DFT results

DFT-r2SCAN gives Ga5AlSb4As2 (C2, No. 5) an electron band mass of 0.04 mₑ. DFT-PBEsol predicts that silicon on the aluminum site (site 1 of 2) in AlBN2 (P3m1, No. 156) (ε_biaxial = -2%, strain plane (0001) in the ordered-cell basis, doping level 1/8) has a substitution energy E_sub of 1.90 eV. DFT (LDA) predicts that Cu2Al3 (P-3m1, No. 164) has an average DOS within approximately ±0.2 eV of the Fermi level of 0.291 states/eV per atom. DFT-PBE predicts that HfTa2C3 (P-3m1, No. 164) has a lowest optical phonon frequency at Γ (imaginary shown as negative) of 103.9 1/cm. DFT-PBE predicts that the (110) face of MgZnO2 (P4/mmm, No. 123) (6.4 Å thick film) has an ionization potential (IP) of 4.56 eV. HSE06+D3(BJ) gives a neutral oxygen vacancy (site 2 of 4) in lithium orthosilicate (Li4SiO4) (P-1, No. 2) (calculated in a cell of 54 atoms) a theoretical maximum gap around the Fermi energy of 4.228 eV and a theoretical HOMO-LUMO gap of 4.228 eV. DFT-PBE predicts that the (010) face of TaNb3O8 (Cmmm, No. 65) (10.5 Å thick film) has a WF of 3.77 eV. HSE06@PBE predicts that nitrogen on the oxygen site (site 3 of 3) in GeSi2O6 (C2, No. 5) (x_N = 4.17%) has a theoretical HOMO-LUMO gap of 3.066 eV, a total spin moment ms of the cell of 1 μB and a maximum spin magnetic moment on a single atom of 0.297 μB. DFT-PBEsol predicts that Cd2Hg2TeSSe2 (Pm, No. 6) has a D_calc of 6.727 g/cc, an average nearest-neighbor distance of 2.618 Å, a mean interatomic distance between sulfur and its 4 nearest neighbouring atoms of 2.572 Å and a mean interatomic distance between tellurium and its 4 nearest neighbouring atoms of 2.774 Å. r2SCAN+rVV10 gives Mo2WO9 (Cmmm) a bulk modulus of 184 GPa. PBE+rVV10L gives the (100) face of Ag2CuSn (Pmn21, No. 31) (9.2 Å thick film) an average DOS within approximately ±0.2 eV of the Fermi level of 0.269 states/eV per atom. DFT-PBEsol predicts that a neutral platinum vacancy in Pt2Al3 (P-3m1, No. 164) (calculated in a cell of 30 atoms) has an average DOS within approximately ±0.4 eV of the Fermi level of 0.226 states/eV per atom. DFT-PBE predicts that gallium on the niobium site in a sheet of NbMoSe4 (x_Ga = 16.7%) has a WF of 5.43 eV. PET-MAD-S 1.6 (machine-learned potential) predicts that In4AlP2As3 (I-4m2, No. 119) has a bulk modulus of 62 GPa. rev-vdW-DF2 gives B20 rhodium germanide (remark: doubtful) an average DOS within approximately ±0.4 eV of the Fermi level of 0.315 states/eV per atom. DFT-PBEsol gives CeNiAs (P63/mmc, No. 194) (remark: doubtful) an average DOS within approximately ±0.4 eV of the Fermi level of 1.690 states/eV per atom and a spin polarization P close to the Fermi level of 53.54 %. DFT-r2SCAN predicts that neutral antisite copper on the thorium sublattice in Th2Cu (I4/mcm, No. 140) (calculated in a cell of 24 atoms) has an avg. 1NN radial relaxation around the defect (+ outward, − inward) of -0.060 Å and a largest host-atom relaxation distance of 0.200 Å. DFT-PBEsol gives the (0001) surface of hexagonal Na3Sb (P63/mmc) (9.5 Å film) a surface formation energy of 0.28 J m-2. DFT (LDA) predicts that the (010) surface of MgCdZn2O4 (Amm2) (3.9 Å film) (remark: doubtful: it includes the strain energy of another functional's geometry) has a surface formation energy of 2.84 J m-2. DFT-PBEsol predicts that the (001) surface of TiAu2 (I4/mmm) (8.5 Å film) has a surface formation energy of 1.93 J m-2. rev-vdW-DF2 predicts that an ultrathin sheet of orthorhombic germanium monosulfide (1L) has an ionization potential (IP) of 5.11 eV. Measurements on GeS (orthorhombic (GeS-type, Pnma)) find an ionisation energy of 5.7 eV (photoemission). r2SCAN+D4 gives the (11-20) face of anti-CdCl2-type cesium oxide (R-3m, No. 166) (8.3 Å thick film) a conduction band minimum below the vacuum level of 0.97 eV. As measured, Cs2O (R-3m) has an electron affinity of 0.6 eV (n-type). DFT-PBE gives a neutral platinum vacancy in orthorhombic platinum silicide (Pnma, No. 62) (calculated in a cell of 32 atoms) an avg. 1NN radial relaxation around the defect (+ outward, − inward) of -0.112 Å and a largest host-atom relaxation distance of 0.246 Å. DFT-PBEsol gives the (11-20) surface of Ga3AlPAs3 (R3m) (7.9 Å film) a conduction band minimum below the vacuum level of 4.17 eV. DFT (LDA) predicts that the (001) surface of rock-salt ScN (Fm-3m) (20.3 Å film) has a WF of 3.87 eV. DFT-PBEsol gives cinnabar-type cadmium telluride a cell length a of 4.523 Å, a lattice parameter c of 10.26 Å, a D_calc of 6.576 g/cc, an average nearest-neighbor distance of 2.833 Å and a minimum nearest-neighbour distance of 2.833 Å. When CdTe (F-43m) is measured, the density is 5.85 g/cm³ (polycrystal, hot-pressed). DFT-PBEsol gives a neutral sulfur vacancy in copper indium sulfide (CuInS2) (P63/mmc, No. 194) (calculated in a cell of 32 atoms) a largest host-atom relaxation distance of 1.170 Å. DFT-PBEsol predicts that NaLiCoAlO4 (Cm, No. 8) (remark: doubtful) has an electron band mass of 1.73 mₑ. HSE06@PBE predicts that Na2SrCdSb2 (Pmc21, No. 26) has a theoretical maximum gap around the Fermi energy of 0.730 eV and a theoretical HOMO-LUMO gap of 0.730 eV. DFT-HSE06 predicts that the (11-20) face of 2H-ScCuO2 (8.1 Å thick film) has a conduction band minimum below the vacuum level of 1.51 eV. DFT-r2SCAN gives boron on the carbon site in Si7C (P-43m, No. 215) (site fraction 1/4) (remark: doubtful: it includes the strain energy of another functional's geometry) a substitution energy E_sub of -0.68 eV. PW91 gives a neutral phosphorus vacancy (site 2 of 2) in Al6P2AsSb3 (Pmm2, No. 25) (calculated in a cell of 48 atoms) (remark: doubtful) a total spin moment ms of the cell of 0.334 μB and a maximum spin magnetic moment on a single atom of 0.027 μB.